First-principles data

* CdHfN2 (I41/amd): DD-r2SCANH computed min. direct gap 2.813 eV
* YGaO3 (No. 167): DFT-HSE06 computed min. direct gap 5.936 eV, direction-averaged hole mass mh (harmonic mean) 1.311 m_0
* Al2ZrO5 (No. 63): DSH computed min. direct gap 8.407 eV
* Ni2CuGa (I-4m2): BEEF-vdW average volume per atom 12.0 Å3/atom
* Ba2Al2O5 (No. 121): r2SCAN+D3(BJ) mean clamped-ion dielectric constant 3.581, zero-frequency electronic refractive index (directional average) 1.892, optical anisotropy Δn (ne − no) 0.002
* LuAuSi (No. 186): DFT-HSE06 average volume per atom 19.3 Å3/atom; vs lab value: LuAuSi (P-6m2): volume = 18.79 Å³/atom (diffraction)
* ordered CaS0.2Te0.8 (No. 119): DFT-r2SCAN density ρ 3.194 g cm⁻³, avg. NN distance rNN 2.966 angstrom, unit-cell edge length a 5.301 angstrom, lattice constant c 27.49 angstrom, ⟨d⟩ from the Ca site to its 4 NNs 3.012 angstrom
* MnFe2Si (Fm-3m), +0.75% uniaxial strain along [001]: DFT-HSE06 magnetic moment 2.17 μ_B/atom; vs lab value: unstrained MnFe2Si (Fm-3m): saturation moment per atom = 0.4625 μB (2 K, spontaneous magnetization)
* RbK2OCl (No. 127): DFT-r2SCAN direction-averaged hole mass mh (harmonic mean) 1.245 m_0, Voigt–Reuss–Hill shear modulus 11.64 GPa, VRH Young's modulus 29.54 GPa, elastic tensor component C11 32.67 GPa, elastic tensor component C12 14.67 GPa
* Co2NiZnN (P4/mmm): PET-OMat-S (machine-learned potential) elastic tensor component C44 61.92 GPa, ν_VRH 0.302, polycrystalline longitudinal sound velocity 6.076 km/s, transverse sound velocity vt of the polycrystalline aggregate 3.238 km/s, Debye temperature from elastic constants 491.2 K
* InAl5P3Sb3 (No. 156): PET-MAD-S 1.6 (machine-learned potential) (remark: without LO-TO splitting) top zone-centre optical mode 424 cm^-1
* RbCsAg3AuP2 (No. 8): DFT-HSE06 ΔEf -0.28 eV per atom
* YTaO4 (I-4m2): MACE-MPA-0 (machine-learned potential) (remark: without LO-TO splitting) top zone-centre optical mode 671 cm^-1; vs lab value: YTaO4 (C2/c): highest zone-centre phonon = 825 cm⁻¹ (powder, Raman at room temperature)
* Hf2SnS5Se (No. 156): SevenNet-0+D3(BJ) (machine-learned potential) Voigt–Reuss–Hill shear modulus 22.56 GPa, VRH Young's modulus 57.62 GPa, elastic tensor component C11 124.6 GPa, elastic tensor component C12 38.37 GPa, elastic tensor component C13 17.43 GPa, elastic tensor component C33 45.71 GPa
* α-PbO2-type GeO2 (Pbcn), +4.5% shear strain between [010] and [100]: r2SCAN+D3(BJ)-ATM (remark: without LO-TO splitting) top zone-centre optical mode 836 cm^-1; vs lab value: unstrained GeO2 (rutile, P42/mnm): highest zone-centre phonon = 870 cm⁻¹ (single crystal, nonpolarized backscattering Raman)
* Rb2ZnGeSe4 (No. 121), -3% biaxial strain in the (100) plane: DD-RSH-CAM computed band gap 3.30 eV
* δ-AuSn, +1% uniaxial strain along [0001], other dimensions held: HSE12 softest optical mode frequency at q = 0 (negative if unstable) 52.33 cm^-1
* HfTiMnRh (No. 99): DFT-HSE06 softest optical mode frequency at q = 0 (negative if unstable) 121.3 cm^-1
* BaPtAlIn (Cm): DFT-PBEsol highest Γ-point phonon frequency of the simulation cell 303.6 cm^-1
* In3As2 (R-3m): DFT-HSE06 ΔEf -0.12 eV per atom
* Pd4S (No. 114): r2SCAN+SOC density of states N(E) averaged over approximately EF ± 0.2 eV 0.506 states/eV per atom
* rock-salt SnAs, at 4 GPa: DFT-PBEsol unit-cell edge length a 5.624 angstrom, density ρ 7.232 g cm⁻³, avg. NN distance rNN 2.812 angstrom, min. As–1NN distance 2.812 angstrom, maximum first-shell As–neighbour separation r_max 2.812 angstrom, ΔV/V0 -4.751 %; vs lab value: SnAs (rock salt, Fm-3m) at ambient pressure: a = 5.725 Å
* Rb2TeO4 (No. 139): DFT-PBEsol direction-averaged hole mass mh (harmonic mean) 2.343 m_0, Voigt–Reuss–Hill shear modulus 35.52 GPa, VRH Young's modulus 88.79 GPa, elastic tensor component C11 180.2 GPa, elastic tensor component C12 26.63 GPa, elastic tensor component C13 21.94 GPa
* W (No. 191): MACE-MPA-0 (machine-learned potential) softest optical mode frequency at q = 0 (negative if unstable) -157.9 cm^-1